Task: estimate the r²SCAN result for monoclinic SiGe (Cm) (at 3 GPa).
Answer: lattice constant a 12.87 Å, lattice constant b 3.881 Å, lattice constant c 5.489 Å, density 4.046 g/cm³, mean distance to the nearest neighbour 2.355 Å and mean distance from the Ge site to its 4 nearest neighbours 2.396 Å

Q: What does r²SCAN give for trigonal silver fulminate (AgNCO) (R-3) (at 8 GPa)?
A: The lattice constant a is 13.94 Å, the lattice constant c is 5.735 Å, the density is 4.642 g/cm³, the mean distance to the nearest neighbour is 1.422 Å, the shortest distance from N to its first shell of neighbours is 1.168 Å and the change in volume is -18.96 %.
In experiments on AgNCO (trigonal, R-3) at ambient pressure, a = 15.427, c = 5.726 Å (single crystal, X-ray diffraction) and the density is 3.796 g/cm³ (single crystal, X-ray density, X-ray diffraction).

Task: estimate the r²SCAN result for rhombohedral Ni2PtSi4 (R-3m) (at 9 GPa).
Answer: lattice constant a 3.611 Å, lattice constant c 24.11 Å, density 7.772 g/cm³, mean distance to the nearest neighbour 2.302 Å, shortest distance from Pt to its first shell of neighbours 2.483 Å and longest distance from Pt to its first shell of neighbours 2.520 Å

Q: What does r²SCAN give for RbScO2 (P63/mmc)?
A: The lattice constant a is 3.250 Å, the lattice constant c is 12.79 Å, the density is 4.612 g/cm³, the mean distance to the nearest neighbour is 2.330 Å, the shortest distance from O to its first shell of neighbours is 2.162 Å and the longest distance from O to its first shell of neighbours is 2.162 Å.
As measured, it has a = 3.251, c = 12.786 Å (diffraction).

Q: What does GGA-PBEsol give for cubic Li2O (Fm-3m) (uniaxially strained by +4.5% along [111])?
A: The lattice constant a is 4.628 Å, the density is 2.006 g/cm³, the mean distance to the nearest neighbour is 1.979 Å, the shortest distance from O to its first shell of neighbours is 1.979 Å, the longest distance from O to its first shell of neighbours is 2.078 Å and the mean transverse strain is -0.900 %.
Experiment gives unstrained Li2O (Fm-3m) a = 4.61 Å (300 K, neutron diffraction) and a density of 2 g/cm³ (293 K).

Q: What does r²SCAN give for tetragonal GaCdZr4 (I422)?
A: The lattice constant a is 6.942 Å, the lattice constant c is 5.333 Å, the density is 7.068 g/cm³, the mean distance to the nearest neighbour is 2.849 Å, the shortest distance from Ga to its first shell of neighbours is 2.666 Å and the longest distance from Ga to its first shell of neighbours is 2.962 Å.

Q: What does GGA-PBEsol give for orthorhombic Zn2AuSrSi (Fmm2)?
A: The lattice constant a is 6.013 Å, the lattice constant b is 5.969 Å, the lattice constant c is 10.81 Å, the density is 7.591 g/cm³, the mean distance to the nearest neighbour is 2.641 Å and the mean distance from Zn to its 4 nearest neighbours is 2.576 Å.

Q: What does r²SCAN give for tetragonal InPd7 (I4/mmm)?
A: The lattice constant a is 3.940 Å, the lattice constant c is 15.89 Å, the density is 11.57 g/cm³ and the mean distance to the nearest neighbour is 2.781 Å.